First-principles data

compound  symmetry  system  measured  method  remark  result
anatase-based superlattice with TiO$_{2}$ and SnO$_{2}$ layers parallel to the (001) plane  -  2 and 2 cation planes in turn, stress-free, space group Pmma, the ideal anatase cell's axes a ≤ b  -  LDA  not checked against measurements  cell length a 3.797 angstrom; b lattice parameter 3.873 angstrom; lattice constant c 10.016 angstrom; volume per formula unit 36.82 Å3
polar orthorhombic (Pca21) Hf0.5Zr0.5O2 with Y on 12.5% of the cation sites, Ce on 6.25% of the cation sites and compensating vacancies on 3.12% of the O sites  -  stress-free, one quasi-random Hf13Zr13Y4Ce2O62 cell  -  HSE06  not checked against measurements; the polar phase is strongly distorted; a more distorted form of the stress-free polar phase is lower  a-axis lattice parameter 5.246 angstrom; unit-cell parameter b 5.127 angstrom; c 5.143 angstrom
zinc-blende-type GaN alloyed with Zn and Ta at cation fractions of 4.17% and 2.08%, respectively  -  0 GPa, Ga$_{45}$Zn$_{2}$TaN$_{48}$ quasirandom supercell, single configuration  -  LDA  not checked against measurements  a-axis lattice parameter 4.468 angstrom
h-BN-like AlN with 16.7% B substitution on the cation sublattice, layers constrained to be planar  -  film constrained in plane to the (0001) net of the wurtzite phase, equibiaxial strain +1%, alloy modeled by one Al$_{40}$B$_{8}$N$_{48}$ SQS  -  r2SCAN+rVV10  not checked against measurements  a-axis lattice parameter 3.048 angstrom; c 4.683 angstrom
B3-type Ga$_{0.75}$Sc$_{0.25}$N with Y at 8.33% cation-site occupancy  -  0 GPa, Ga$_{32}$Sc$_{12}$Y$_{4}$N$_{48}$ quasirandom supercell, single configuration  -  LDA  not checked against measurements  a-axis lattice parameter 4.602 angstrom
Lu-substituted GaN in the rocksalt structure (Lu cation-site fraction 33.3%)  -  0 GPa, Ga$_{32}$Lu$_{16}$N$_{48}$ quasirandom supercell, single configuration  -  r²SCAN  not checked against measurements  a-axis lattice parameter 4.490 angstrom
calcium- and titanium-codoped wurtzite AlN, with 12.5% and 12.5% of cation sites occupied, respectively  -  0 GPa, Al$_{36}$Ca$_{6}$Ti$_{6}$N$_{48}$ quasirandom supercell, single configuration  -  LDA  not checked against measurements  a-axis lattice parameter 3.201 angstrom; c 4.998 angstrom
planar-constrained layered hexagonal phase of AlN with boron occupying entire c-axis columns at a cation fraction of 8.33%  -  fully relaxed Al$_{44}$B$_{4}$N$_{48}$ supercell  -  r2SCAN+rVV10  not checked against measurements  a-axis lattice parameter 3.218 angstrom; c 4.197 angstrom
zinc-blende-type AlN alloyed with Zn and Zr at cation fractions of 12.5% and 12.5%, respectively  -  0 GPa, Al$_{36}$Zn$_{6}$Zr$_{6}$N$_{48}$ quasirandom supercell, single configuration  -  r2SCAN+rVV10  not checked against measurements  a-axis lattice parameter 4.468 angstrom
LuPb3  Pm-3m  -  a = 4.786 Å (powder, diffraction)  PBEsol  -  a-axis length 4.782 angstrom
cation-deficient wurtzite Al$_{0.67}$Sc$_{0.33}$N with 2.08% of cation sites vacant to compensate O on 6.25% of anion sites  -  0 GPa, Al$_{31}$Sc$_{16}$N$_{45}$O$_{3}$ quasirandom supercell, single configuration  -  HSE06  not checked against measurements  a-axis lattice parameter 3.264 angstrom; c 5.000 angstrom
sodium- and indium-codoped wurtzite ZnO, with 4.17% and 4.17% of cation sites occupied, respectively  -  0 GPa, Zn$_{44}$Na$_{2}$In$_{2}$O$_{48}$ quasirandom supercell, single configuration  -  PBEsol  not checked against measurements  a-axis lattice parameter 3.258 angstrom; c 5.235 angstrom
Co  No. 194  at a fixed hydrostatic pressure of −2 GPa  -  PBEsol  -  a-axis length 2.464 angstrom; lattice constant c 3.980 angstrom
anatase-phase TiO$_{2}$ in which 2 Ga and 2 Ta replace Ti atoms in a cell of 8 formula units  -  most stable configuration found, cell and ions fully relaxed, C2/m symmetry, ideal anatase axes (a ≤ b)  -  r2SCAN+rVV10  not checked against measurements  cell length a 3.778 angstrom; b lattice parameter 3.797 angstrom; lattice constant c 9.773 angstrom; volume per formula unit 35.04 Å3; largest absolute difference between a cell angle and 90° 0.1 deg
wurtzite Al0.75Sc0.25N with Ga on 8.33% of the cation sites  -  (0001) film at +1% biaxial strain, one quasi-random Al32Sc12Ga4N48 cell  -  PBEsol  not checked against measurements  a-axis lattice parameter 3.261 angstrom; c 4.965 angstrom
wurtzite Al$_{0.67}$Sc$_{0.33}$N with titanium substituted on 12.5% of cation sites and a compensating cation-vacancy concentration of 4.17% of cation sites  -  0 GPa, Al$_{24}$Sc$_{16}$Ti$_{6}$N$_{48}$ quasirandom supercell, single configuration  -  r²SCAN  not checked against measurements  a-axis lattice parameter 3.343 angstrom; c 4.818 angstrom
Y/Nb co-substituted Pca2₁ HfO$_{2}$ (Y on 6.25% of cation sites, Nb on 6.25% of cation sites)  -  0 GPa, Hf$_{28}$Y$_{2}$Nb$_{2}$O$_{64}$ quasirandom supercell, single configuration  -  r2SCAN+rVV10  not checked against measurements  a-axis lattice parameter 5.240 angstrom; unit-cell parameter b 5.030 angstrom; c 5.056 angstrom
CaTiO$_{3}$ in its perovskite form  -  (001) film at +2% biaxial strain, space group Pmn21, pseudocubic axes a ≤ b  -  r2SCAN+rVV10  not checked against measurements  cell length a 3.885 angstrom; b lattice parameter 3.885 angstrom; lattice constant c 3.760 angstrom; volume per formula unit 56.75 Å3; average bond angle at the anions bridging octahedra 154.2 deg
polar orthorhombic (Pca21) ZrO2 with N on 3.12% of the anion sites and H on 3.12% of the anion sites  -  fully relaxed Zr$_{32}$O$_{60}$N$_{2}$H$_{2}$ supercell  -  LDA  not checked against measurements  a-axis lattice parameter 5.207 angstrom; unit-cell parameter b 5.018 angstrom; c 5.046 angstrom
MgZn2-type BaMg$_{2}$  -  -  a = 6.64, c = 10.66 Å (C14)  r²SCAN  -  a-axis length 6.675 angstrom; lattice constant c 10.558 angstrom
zinc- and germanium-codoped wurtzite GaN, with 8.33% and 8.33% of cation sites occupied, respectively  -  0 GPa, Ga$_{40}$Zn$_{4}$Ge$_{4}$N$_{48}$ quasirandom supercell, single configuration  -  PBEsol  not checked against measurements  a-axis lattice parameter 3.184 angstrom; c 5.192 angstrom
wurtzite AlN with Zn on 16.7% of the cation sites and Ti on 16.7% of the cation sites  -  stress-free, one quasi-random Al32Zn8Ti8N48 cell  -  PBEsol  not checked against measurements  a-axis lattice parameter 3.168 angstrom; c 5.030 angstrom
beryllium- and silicon-codoped wurtzite GaN, with 25% and 25% of cation sites occupied, respectively  -  0 GPa, Ga$_{24}$Be$_{12}$Si$_{12}$N$_{48}$ quasirandom supercell, single configuration  -  r²SCAN  not checked against measurements  a-axis lattice parameter 3.040 angstrom; c 4.942 angstrom
wurtzite GaN containing 33.3 at.% lanthanum relative to total cations  -  0 GPa, Ga$_{32}$La$_{16}$N$_{48}$ quasirandom supercell, single configuration  -  HSE06  not checked against measurements  a-axis lattice parameter 3.449 angstrom; c 5.514 angstrom
rocksalt MgO with 4 Mg replaced by Be in a supercell of 16 formula units  -  (001) layer, ε$_{biaxial}$ = +2%, one quasi-random configuration, SG P1, pseudocubic setting with a ≤ b  -  LDA  not checked against measurements  cell length a 4.196 angstrom; b lattice parameter 4.198 angstrom; lattice constant c 4.088 angstrom; volume per formula unit 17.99 Å3; largest absolute difference between a cell angle and 90° 1.4 deg
Mg/Ta co-substituted rutile TiO$_{2}$ (2 Mg and 4 Ta per 12 f.u., each replacing one Ti)  -  lowest arrangement found, stress-free, space group Cmmm, the ideal rutile cell's axes a ≤ b  -  r2SCAN+rVV10  not checked against measurements  cell length a 4.640 angstrom; b lattice parameter 4.640 angstrom; lattice constant c 3.020 angstrom; volume per formula unit 32.51 Å3
wurtzite ZnO with indium substituted on 4.17% of cation sites and a compensating cation-vacancy concentration of 2.08% of cation sites  -  0 GPa, Zn$_{45}$In$_{2}$O$_{48}$ quasirandom supercell, single configuration  -  r²SCAN  not checked against measurements  a-axis lattice parameter 3.256 angstrom; c 5.196 angstrom
beta-Si$_{3}$N$_{4}$  No. 176  -  a = 7.59, c = 2.9 Å (β)  r²SCAN  -  a-axis length 7.605 angstrom; lattice constant c 2.906 angstrom
Sc/Mo co-substituted Pca2₁ ZrO$_{2}$ (Sc on 6.25% of cation sites, Mo on 3.12% of cation sites)  -  0 GPa, Zr$_{29}$Sc$_{2}$MoO$_{64}$ quasirandom supercell, single configuration  -  PBEsol  not checked against measurements  a-axis lattice parameter 5.253 angstrom; unit-cell parameter b 5.039 angstrom; c 5.064 angstrom
perovskite SrTiO3 with 1 Zr for Ti in 4 formula units  -  (001) film clamped to the lattice of SrRuO3, space group P4, pseudocubic axes a ≤ b  -  r2SCAN+rVV10  not checked against measurements; functionals give different space groups; for one orientation of the dopants  cell length a 3.910 angstrom; b lattice parameter 3.910 angstrom; lattice constant c 4.017 angstrom; volume per formula unit 61.40 Å3; average bond angle at the anions bridging octahedra 169.4 deg
h-BN-like GaN with 33.3% Y substitution on the cation sublattice, layers constrained to be planar  -  0 GPa, Ga$_{32}$Y$_{16}$N$_{48}$ quasirandom supercell, single configuration  -  r²SCAN  not checked against measurements  a-axis lattice parameter 3.542 angstrom; c 4.843 angstrom
Ga-substituted AlN in the rocksalt structure (Ga cation-site fraction 66.7%)  -  0 GPa, Ga$_{32}$Al$_{16}$N$_{48}$ quasirandom supercell, single configuration  -  LDA  -  a-axis lattice parameter 4.130 angstrom